compound, space group, case, measured, method, remark, result
(100) Zn3O2S surface, Imm2, 6.9 Å film, -, PBE+D3+U, doubtful: it includes the strain energy of another functional's geometry, surface energy 0.82 J/m²
zinc-blende Si0.5Ge0.5, -, "bismuth dopant on a silicon site (Bi_Si), 1 in 27", -, PBE, doubtful: it includes the strain energy of another functional's geometry, substitution energy 1.41 eV
SrCuP, P63/mmc, -, -, PW91, -, density of states within about 0.4 eV of the Fermi level 0.146 states/eV per atom
TaWO4, Cmmm, "(100) surface, 7.0 Å film", -, PBEsol, -, surface energy 1.49 J/m²
(11-20) VWCN surface, R3m, 9.0 Å film, -, PBE, doubtful: it includes the strain energy of another functional's geometry, surface energy 2.16 J/m²
VFeSb, F-43m, -, "a = 5.826 Å (polycrystal, 300 K, powder XRD)", PBEsol, -, lattice constant a 5.722 Å
chlorargyrite (AgCl), -, "(001) facet, 16.3 Å film", AgCl (Fm-3m): electron affinity 3 eV, TPSS, -, electron affinity 4.31 eV
Ti2CTe2, I4/mmm, -, -, rev-vdW-DF2, -, density of states within about 0.2 eV of the Fermi level 0.810 states/eV per atom
TaAs, -, "(100) slab, about 9 Å thick, with Ge for the outermost As", -, PBEsol, -, work function 4.68 eV
PbGe3Te4, Cm, "neutral antisite germanium on the tellurium sublattice (Ge_Te) (site 3 of 3), 24-atom cell, from the pure elements", -, AM05, doubtful: it includes the strain energy of another functional's geometry, defect formation energy 1.57 eV
ordered MoS1.5Se0.5, P3m1, "phosphorus dopant on a sulfur site (P_S) (site 1 of 3), 1 in 12", "MoS1.5Se0.5 (alloy, P63/mmc): optical gap 1.79 eV (1 layer, photoluminescence)", LDA, -, theoretical widest gap near the Fermi level 0.411 eV; theoretical gap between filled and empty levels 0.000 eV
HfTi7Si8, Pm, "V substituting for Ti (site 7 of 7), 1 in 14", -, PBE, -, density of states within about 0.4 eV of the Fermi level 0.431 states/eV per atom
ordered WS1.5Se0.5, P3m1, "neutral vacant tungsten site (Va_W) (next to 6 S), under +1% of biaxial strain in the (0001) plane, 24-atom cell", -, PBE+D3(BJ), -, mean outward shift of the defect site's first shell of neighbours 0.025 Å; largest shift of a host atom 0.083 Å
(001) GaNbO4 surface, C2/m, 12.6 Å film, -, PBEsol, -, ionization potential 6.99 eV
HfGeO4, I41/a, "neutral Ge-on-Hf antisite, 24-atom cell, from the pure elements", -, PBEsol, doubtful: it includes the strain energy of another functional's geometry, defect formation energy 8.21 eV
YTaSe5S, Pm, -, -, LDA, doubtful: it includes the strain energy of another functional's geometry, energy of mixing from YTaS6 and YTaSe6 in the Pm structure 22.80 meV/atom
MnBi2Se2Te2, R-3m, -, -, MACE-MPA-0+D3(BJ) (machine-learned potential), -, volume 27.9 Å³ per atom
NiSnBr6, R3, -, -, HSEsol, -, net moment 0.25 μB per atom
Au3Cu, Pm-3m, "(111) surface, 11.5 Å film", -, r²SCAN+D4, -, work function 5.12 eV
rutile GeO2, P42/mnm, "(100) surface, 8.8 Å film", -, PBEsol, -, electron affinity 6.31 eV
(001) ordered Ge0.5Si0.5O2 surface, P21, 7.0 Å film, -, HSE06@PBE, -, ionization potential 9.50 eV
HfZr3O8, Amm2, "neutral O vacancy (site 4 of 6), 24-atom cell", -, HSE06@PBE, -, theoretical widest gap near the Fermi level 3.741 eV; theoretical gap between filled and empty levels 2.013 eV
PtNiGa2, P4/mmm, "(110) surface, 6.4 Å film", -, LDA, doubtful, density of states within about 0.2 eV of the Fermi level 0.561 states/eV per atom
Ni3IrSi4, Pm, "arsenic dopant on a silicon site (As_Si) (site 4 of 4), 1 in 16", -, r²SCAN, -, density of states within about 0.4 eV of the Fermi level 0.278 states/eV per atom
SnCSi4, P2/c, -, -, PET-OMat-S (machine-learned potential), -, shear modulus (Hill average) 55.78 GPa; Young's modulus (Hill average) 139.7 GPa; highest zone-centre vibration of the computed cell 711.9 cm⁻¹; energy of mixing from SnSi2 and CSi2 in the I41/amd structure 92.53 meV/atom
TiO2-II, -, "nitrogen dopant on an oxygen site (N_O), 1 in 16", -, PBEsol, -, net spin moment of the cell 1 μB; largest spin moment on one atom 0.540 μB
Ag11CuSn4, Fmm2, "neutral vacant tin site (Va_Sn) (site 1 of 2), 32-atom cell, from the pure elements", -, LDA, doubtful: it includes the strain energy of another functional's geometry, defect formation energy 1.96 eV
(100) Ge2SiC surface, Pmn21, 7.7 Å film, -, r²SCAN+SOC, -, density of states within about 0.2 eV of the Fermi level 0.237 states/eV per atom
YLuN2, P4/mmm, -, -, PBEsol, -, theoretical band gap 0.00 eV
GeSb2Se4, -, "arsenic dopant on a selenium site (As_Se) (next to 3 Sb) in a sheet, under +2.4% of biaxial strain in its plane, 6.25% As", -, rev-vdW-DF2, doubtful, work function 5.84 eV
Li4Ag2InBi, R3m, -, -, PBEsol, -, lattice constant a 4.644 Å; lattice constant c 23.08 Å
(010) ordered WSi0.5Ge1.5 surface, Amm2, 9.4 Å film, -, LDA, doubtful: it includes the strain energy of another functional's geometry, surface energy 2.12 J/m²